* BiPTe in P3m1: r2SCAN+D3(BJ) (remark: doubtful: it includes the strain energy of another functional's geometry) formation energy from the elements 0.1 eV atom⁻¹
* CaMgFe4O8 in R3m: PBE+U largest single-site spin moment (m<sub>max</sub>) 4.103 μ_B
* BiKTe<sub>2</sub> in R-3m: PBE unit-cell parameter a 4.597 angstrom, lattice parameter c 24.95 angstrom, mass density 5.492 g cm⁻³, nearest-neighbor distance averaged over all atoms 3.283 angstrom, shortest bond length from Bi to its first coordination sphere 3.186 angstrom, maximum first-shell bond length around bismuth 3.186 angstrom
* ZnLa<sub>2</sub>SiO<sub>6</sub> in P4/mmm: PET-OMat-S (machine-learned potential) bulk modulus K 169 GPa
* cubic argentous oxide in Pn-3m, shear strain of +2.4% between the [001] and [110] directions: PBEsol (remark: doubtful: the gap is so narrow that the bands may be crossed or inverted) theoretical energy gap 0.0 eV; vs experiment: unstrained Ag2O (Pn-3m): band gap 1.2 eV (300 K)
* zirconium mononitride in P6<sub>3</sub>/mmc, uniaxial [1-100] strain of -2%: PBE (remark: without LO-TO splitting) highest phonon wavenumber at q = 0 (without LO–TO splitting) 619 cm^-1
* Al3B5N4As4 in Cm, on the lattice of Al3B5N4P4: PBE nearest-neighbor distance averaged over all atoms 1.722 angstrom, first-shell ⟨d⟩ at the As site 2.316 angstrom
* InSc<sub>4</sub>BP<sub>6</sub> in P3m1: r2SCAN mass density 3.019 g cm⁻³, nearest-neighbor distance averaged over all atoms 2.425 angstrom, unit-cell parameter a 4.348 angstrom, lattice parameter c 16.50 angstrom, first-shell ⟨d⟩ at the P site 2.553 angstrom
* SrZnOTe in Cmcm: PBE effective mass of electrons 0.27 m_e
* SnFe<sub>3</sub> in P6<sub>3</sub>/mmc, spin polarization neglected: LDA average DOS within approximately ±0.2 eV of the Fermi level 2.937 states/eV per atom
* ZrHfS<sub>4</sub> in P-3m1, ε<sub>biax</sub> = -0.8% in the (0001) plane: GW (G0W0@PBE) theoretical energy gap 1.5 eV
* Pt<sub>3</sub>Mn in P4/mmm: AM05 (remark: not the ground state) formation energy from the elements -0.3 eV atom⁻¹
* silver(I) iodide in Fm-3m: PBE+rVV10L (remark: without LO-TO splitting) highest phonon wavenumber at q = 0 (without LO–TO splitting) 62 cm^-1; vs experiment: AgI (P63mc): highest zone-centre phonon 112 cm⁻¹ (nanostructure, Raman scattering)
* MoAl<sub>6</sub>O<sub>12</sub> in R-3, shear strain of +2.25% between the [11-20] and [1-100] directions: r2SCAN nearest-neighbor distance averaged over all atoms 1.863 angstrom, shortest bond length from O to its first coordination sphere 1.826 angstrom, maximum first-shell bond length around oxygen 2.033 angstrom
* PbSnSTe in P4/mmm: PBE Hill shear modulus 26.43 GPa, Hill-averaged Young's modulus 66.01 GPa, elastic stiffness constant C<sub>11</sub> 77.21 GPa, elastic stiffness constant C<sub>12</sub> 43.72 GPa, elastic stiffness constant C<sub>13</sub> 8.75 GPa, elastic stiffness constant C<sub>33</sub> 117.6 GPa
* TaV2N3 in P-6m2: MACE-MPA-0 (machine-learned potential) (remark: without LO-TO splitting) highest phonon wavenumber at q = 0 (without LO–TO splitting) 422 cm^-1